Calculated properties

Crystal  Space group  Case  Functional  Remark  Result  experimental value
B3 zinc oxide  -  biaxial ε∥ = +1%, (111) plane  PBEsol+D3(BJ)  -  lowest zone-center optical phonon frequency (negative if imaginary) 415.1 cm^-1  -
clinopyroxene magnesium metagermanate  No. 15  uniaxial strain ∥ [001]: +1.2%  HSE06@PBE  -  computed bandgap energy 4.47 eV  unstrained MgGeO3 (Pbca): optical gap 5.68 eV (polycrystal, 295 K, diffuse reflectance)
Cu2GaAlO4  No. 164  biaxial ε∥ = +1%, (0001) plane  SevenNet-l3i5 (machine-learned potential)  -  mean atomic volume 10.9 Å^3/atom  -
face-centered cubic silver  -  -  SevenNet-l3i5 (machine-learned potential)  -  mean atomic volume 18.1 Å^3/atom  volume 17.05 Å³/atom (293 K, diffraction)
TiTaO4  No. 119  uniaxial strain ∥ [100]: +1.5%  SevenNet-0 (machine-learned potential)  -  mean atomic volume 12.6 Å^3/atom  -
pyrochlore La2Ti2O7  Fd-3m  +1.5% uniaxial strain along [110]  PET-OMAD-S (machine-learned potential)  -  mean atomic volume 12.9 Å^3/atom  unstrained La2Ti2O7 (P21): volume 12.65 Å³/atom (diffraction)
TaMo7  No. 12  -  rev-vdW-DF2  -  D(E) averaged from about 0.2 eV below to about 0.2 eV above EF 0.564 states/eV per atom  -
Pt2Ge  No. 194  using the Co2Ge cell parameters  DFT-PBEsol  -  D(E) averaged from about 0.2 eV below to about 0.2 eV above EF 0.405 states/eV per atom  -
Sc5Al2N7  No. 166  -  MACE-MPA-0 (machine-learned potential)  -  mean atomic volume 10.6 Å^3/atom  -
Ge4SSe2Te  No. 6  uniaxial strain ∥ [001]: +4.5%  rev-vdW-DF2  -  me* 0.28 m0  -
Sn2Ge5Si5  No. 1  -  DFT-PBEsol  doubtful: it relaxed to a cell whose proportions differ from the given one's by over 8%  formation energy per atom 0.09 eV per atom  -
CdZnSn2O6  No. 146  -  DFT-r2SCAN  -  mean atomic volume 12.2 Å^3/atom  -